DFT results

1. Dy6Ni2Ga in Immm, (101) surface, no spin: r2SCAN meta-GGA work function Φ 3.55 eV
2. promethia in Ia-3: the Bethe-Salpeter equation (on r2SCAN's bands) BSE binding energy of the lowest singlet exciton 0.466 eV, ΔEST 56.3 meV, lowest bright exciton oscillator strength for optimally polarised light 0.4 per nm³, total oscillator strength density of the lowest-lying bright exciton 0.40 per nm³, energy spacing from the lowest singlet exciton (S1) to the first nondark one 15 meV, energy of the first bright exciton relative to the lowest singlet exciton 15 meV
3. ordered Mg0.75Hg0.25Te in P-43m: HSEsol (remark: without LO-TO splitting) highest phonon wavenumber at q = 0 (without LO–TO splitting) 271 1/cm
4. TaCo3Ga2 in P-3m1: DFT (PBEsol) bulk modulus 214 GPa
5. ThSc2 in R-3m: r2SCAN meta-GGA shear modulus G 37 GPa, Young's modulus of elasticity 90 GPa
6. CdAlAsSe in R3m, (11-20) surface: r2SCAN meta-GGA ionization potential 5.74 eV
7. SrLa2Ga6 in P6/mmm: r2SCAN meta-GGA electron-phonon resistivity at 300 K 86.8 μΩ-cm
8. Pb2La4I3 in P-3m1: linear response in r2SCAN EPC constant λ calculated with r2SCAN 0.28
9. TiFeNi6 in P4/mmm: r2SCAN meta-GGA shear modulus G 104 GPa, Young's modulus of elasticity 268 GPa
10. strontium metatantalate in Pnma: r2SCAN meta-GGA net spin moment 0.00 Bohr magnetons per atom
11. Ti2CN in P4/mmm, (0 0 1) surface: r2SCAN meta-GGA surface formation energy 1.58 J/m2
12. Y2Al3 in Fdd2: r2SCAN, from the Fermi surface mean plasma energy ħω_p 2.67 eV
13. AgZnInTe3 in Cm: self-consistent phonons (a learned potential corrected by r2SCAN+rVV10, on DFT's structure as the potential relaxed it when warm) dynamical stabilization temperature (SCPH, r2SCAN-corrected potential) 0.0 K, lattice anharmonicity σ at 300 K (SCPH with an r²SCAN-corrected force field, zero-point effects omitted) 0.28, static frequency of the softest cell-doubling mode at 300 K (SCPH, r2SCAN-corrected potential) 23 1/cm, static SCPH frequency of the lowest zone-center optical mode at 300 K using an r2SCAN-corrected MLIP 29 1/cm, static frequency of the softest zone-centre optic mode, when that mode is polar, from SCPH at 300 K using an r²SCAN-corrected interatomic potential 29 1/cm, static ω_min in the supercell (SCPH, r2SCAN-corrected ML potential, T = 300 K) 21 1/cm
14. Fe7Rh in Im-3m: r2SCAN+DMFT at 600 K with a fixed double counting, paramagnetic, from the conductivity under 0.5 eV plasma energy from the DMFT conductivity integrated up to 0.5 eV 5.41 eV
15. HgCrTeO6 in C2/c: r2SCAN meta-GGA net spin moment 0.00 Bohr magnetons per atom
16. Fe3Al in Fm-3m: r2SCAN, at 300 K with vibrations V(300 K) from r2SCAN with phonon contributions 12.26 Å³/atom
17. M-fergusonite dysprosium orthotantalate: HSE06 hybrid DFT formation energy from the elements -3.40 eV per atom
18. Ta4SiB in P4/mcc, (1 0 1) surface: r2SCAN meta-GGA surface formation energy 3.18 J/m2
19. CdSnF6 in R-3, (01-12) surface: r2SCAN meta-GGA surface formation energy 0.38 J/m2
20. RbTiTaO5 in Pnma: HSE06 hybrid DFT theoretical Eg (direct) 4.93 eV, mass density 5.55 g/cm³, signed distance to the hull of all other phases (positive above) -15 meV per atom
21. Sr2RhGe in R3m: linear response in r2SCAN λ 0.50
22. ordered Mg0.25Cd0.75Te in Amm2, (1 0 0) surface: r2SCAN+rVV10 surface formation energy 0.40 J/m2
23. CaFeOSe in Pnma: r2SCANh theoretical band gap 2.63 eV; vs lab value: band gap 1.83 eV (orthorhombic layered, corner-shared FeSe2O2 tetrahedra, single crystal, 300 K, single-crystal optical absorption)
24. AlGeP in R3m: r2SCAN meta-GGA shear modulus G 52 GPa, Young's modulus of elasticity 129 GPa